{"compound": "indium monotelluride", "space_group": "No. 12", "method": "HSE06", "calculated smallest direct band-gap energy Eg,dir [eV]": 1.38, "calculated Eg^SOC [eV]": 1.28, "measured": "InTe (I4/mcm): band gap = 0.22 eV (polycrystal, optical absorption); InTe (tetragonal TlSe-type, I4/mcm): band gap = 0.4 eV (77 K, scanning tunnelling spectroscopy)"}
{"compound": "Sr2PaN3", "space_group": "No. 70", "method": "HSE06", "calculated smallest direct band-gap energy Eg,dir [eV]": 2.37, "calculated Eg^SOC [eV]": 2.21}
{"compound": "AlTa2O6", "space_group": "No. 65", "method": "r²SCAN", "calculated smallest direct band-gap energy Eg,dir [eV]": 0.63}
{"compound": "LiLa2CuO2Se2", "space_group": "No. 129", "method": "HSE06", "calculated smallest direct band-gap energy Eg,dir [eV]": 2.73, "calculated Eg^SOC [eV]": 2.63}